Within r²SCAN, AgZn6Al17O32 [#115] is found to have a ΔE_f of -2.87 eV atom⁻¹. Within r²SCAN, YCd2Ga [#51] is found to have a ΔE_f of -0.34 eV atom⁻¹. Nb7PdSe [#129] was studied in rev-vdW-DF2, where its ΔE_f equals -0.25 eV atom⁻¹. Measurements on SrZrO3 (orthorhombic perovskite, Pnma) find a formation enthalpy of -1768 kJ/mol (powder, 298.15 K, emf third-law analysis combined with binary oxide data). SrZrO3 [R-3] was studied in r²SCAN, where its ΔE_f equals -3.52 eV atom⁻¹. Nd2Si2O7 (neodymium pyrosilicate) [#92] was studied in r²SCAN, where its ΔE_f equals -3.40 eV atom⁻¹. Within r2SCAN+rVV10, RbNa2Th2Mg4P4N2F [#139] is found to have a ΔE_f of -1.39 eV atom⁻¹. Within r²SCAN, Zr2InCBi [R3m] is found to have a ΔE_f of -0.60 eV atom⁻¹. Within r2SCANh, Sr7Ta2O12 [P2/c] is found to have a ΔE_f of -3.19 eV atom⁻¹.